First-principles data

* BaIn<sub>2</sub>Ga<sub>2</sub> (space group I4/mmm, No. 139): HSEsol+SOC calculated electronic band gap 0.00 eV
* Zr<sub>2</sub>CoSi<sub>2</sub> (space group C2/m, No. 12), +0.8% [010] uniaxial strain: DFT-r2SCAN longest Co bond length in the first coordination shell 2.400 Å, average Poisson strain -0.241 %
* Li<sub>2</sub>CdI<sub>4</sub> (space group I-42m, No. 121): DFT-r2SCAN electron band mass 0.45 m0
* NbFeSb (space group F-43m, No. 216), (001) plane strained biaxially by -2%: DFT-r2SCAN min. optical phonon freq. at Γ (imag. as negative) 198.3 1/cm, orientation-averaged phonon thermal conductivity at room temperature 33.74 W m⁻¹ K⁻¹, lattice thermal conductivity perpendicular to the c axis at room temperature 34.87 W m⁻¹ K⁻¹, c-axis κ<sub>lat</sub> at room temperature 31.50 W m⁻¹ K⁻¹, isotropic average of the lattice thermal conductivity tensor at room temperature in the absence of isotopic disorder 34.12 W m⁻¹ K⁻¹; vs observed: unstrained NbFeSb (F-43m): thermal conductivity = 14 W/(m K) (polycrystal, 295 K, laser flash), thermal conductivity = 17 W/(m K) (polycrystal, 295 K)
* InTi<sub>2</sub>C (space group R3m, No. 160): DFT-HSE06 min. optical phonon freq. at Γ (imag. as negative) 94.85 1/cm
* NdRuSi<sub>3</sub> (space group I4mm, No. 107): PBEsol+SOC density of states N(E) averaged over approximately E<sub>F</sub> ± 0.2 eV 1.239 states/eV per atom, maximum local spin moment 2.900 μ_B, maximum absolute m<sub>orb</sub> over all atomic sites 1.972 μ_B
* WMoRuCu (space group Pmm2, No. 25): DFT-PBEsol (remark: without LO-TO splitting) highest optical phonon frequency at Γ 250 1/cm
* In<sub>2</sub>GaAl<sub>3</sub>P<sub>6</sub> (space group P31m, No. 157): DFT-PBEsol average electronic part of the relative permittivity 9.428, direction-averaged n(0) 3.071
* Sn<sub>6</sub>Se<sub>5</sub>Te (space group C2/m, No. 12): DFT-r2SCAN ρ 6.093 g/cm³, average distance from each atom to its closest neighbor 2.985 Å, lattice parameter a 7.427 Å, lattice parameter b 12.93 Å, lattice constant c 7.444 Å, lattice angle β of the conventional cell 109.7 deg
* Mo<sub>2</sub>RuCu (space group Cmmm, No. 65): DFT-r2SCAN density of states N(E) averaged over approximately E<sub>F</sub> ± 0.2 eV 0.653 states/eV per atom, Fermi-surface average of v<sub>F</sub> 4.794 10⁵ m/s, free-carrier plasma energy averaged over all directions 6.123 eV, product of resistivity and electron mean free path, averaged over directions 8.122 10⁻¹⁶ Ω m²
* Mg<sub>2</sub>GaSn (space group I4/mmm, No. 139): SCAN+rVV10 density of states N(E) averaged over approximately E<sub>F</sub> ± 0.2 eV 0.391 states/eV per atom, Fermi-surface average of v<sub>F</sub> 11.49 10⁵ m/s
* AlCu (space group P6/mmm, No. 191): DFT-PBEsol min. optical phonon freq. at Γ (imag. as negative) 72.46 1/cm
* ordered PbS<sub>0.4</sub>Se<sub>0.6</sub> (space group I4/mmm, No. 139): mBEEF hole effective mass (harmonic mean over directions) 0.146 m0
* Cs<sub>2</sub>K<sub>3</sub>ClI<sub>4</sub> (space group Immm, No. 71): DFT-PBEsol heat of formation -1.70 eV/atom
* tetragonal PtS, (110) plane strained biaxially by -1.6%: DFT-HSE06 lattice parameter a 3.526 Å, lattice constant c 5.961 Å, ρ 10.19 g/cm³, average distance from each atom to its closest neighbor 2.309 Å, minimum first-shell coordination distance d<sub>min</sub> of Pt 2.309 Å, longest Pt bond length in the first coordination shell 2.309 Å; vs observed: unstrained PtS (cooperite, P42/mmc): a = 3.465, c = 6.104 Å; unstrained PtS (cooperite, tetragonal, P42/mmc): density = 10.04 g/cm³
* ZrRuFeSn (space group F-43m, No. 216): DFT (LDA) c<sub>44</sub> 101.9 GPa, ν (Hill average) 0.290, longitudinal wave speed c<sub>L</sub> in a polycrystal 5.950 km s⁻¹, aggregate shear-wave velocity V<sub>S</sub> 3.234 km s⁻¹, elastic Debye temperature θ<sub>D</sub> 432.7 K